DFT results

tetragonal Ta2FeCu (space group P4/mmm) was studied in PBEsol+SOC, where its density of states within about 0.2 eV of the Fermi level equals 0.665 states/eV per atom, its largest spin moment on one atom equals 1.242 μB and its largest orbital moment on one atom, in size equals 0.056 μB. tetragonal Cs2InBr5 (space group P4/mmm) was studied in DFT-PBEsol, where its energy of formation equals -1.50 eV per atom. Within PET-OMAD-S (machine-learned potential), trigonal Ga2AlAs2Bi (space group P3m1) is found to have an elastic constant C44 of 23.52 GPa, a Poisson's ratio (Hill average) of 0.291, a longitudinal speed of sound in a polycrystal of 3.933 km/s, a transverse speed of sound in a polycrystal of 2.135 km/s and an elastic Debye temperature of 240.9 K. Within DFT-r2SCAN, tetragonal CdHgTe2 (space group P4/mmm) is found to have an elastic constant C13 of 33.67 GPa, an elastic constant C33 of 96.27 GPa, an elastic constant C44 of 17.80 GPa, a Poisson's ratio (Hill average) of 0.320, a longitudinal speed of sound in a polycrystal of 3.152 km/s and a transverse speed of sound in a polycrystal of 1.623 km/s. monoclinic InAg2Sb (space group P21/m) was studied in DFT-HSE06, where its calculated band gap equals 0.00 eV. Within HLE17, tetragonal Mg4S2SeTe (space group P-4m2) is found to have a calculated band gap of 2.69 eV. Within SevenNet-l3i5 (machine-learned potential), rhombohedral V2TiTa2C5 (space group R3m) is found to have a lowest optical phonon at the zone centre (negative if imaginary) of 79.92 cm⁻¹. Within HSE12, tetragonal HgMg4S5 (space group I-4) (uniaxial strain ε = +3% along [110]) is found to have a calculated band gap of 3.69 eV. Within DFT-PBEsol, cubic Co5NiS8 (space group F-43m) is found to have a volume of 13.8 Å³ per atom. Within DFT-r2SCAN, hexagonal Ba5Al6 (space group P-6m2) is found to have an elastic constant C33 of 54.55 GPa, an elastic constant C44 of 14.74 GPa, a Poisson's ratio (Hill average) of 0.240, a longitudinal speed of sound in a polycrystal of 3.667 km/s, a transverse speed of sound in a polycrystal of 2.145 km/s and an elastic Debye temperature of 221.6 K. TlGeP (space group P3m1) was studied in DFT-r2SCAN, where its density of states within about 0.2 eV of the Fermi level equals 0.028 states/eV per atom. tetragonal strontium copper oxychloride (space group I4/mmm) was studied in SCAN+rVV10, where its calculated band gap equals 0.00 eV. Experiment gives Sr2CuO2Cl2 (I4/mmm) an optical gap of 2.0 eV (roughly, at the peak of the charge-transfer exciton, at an unstated temperature, from the optical absorption spectrum).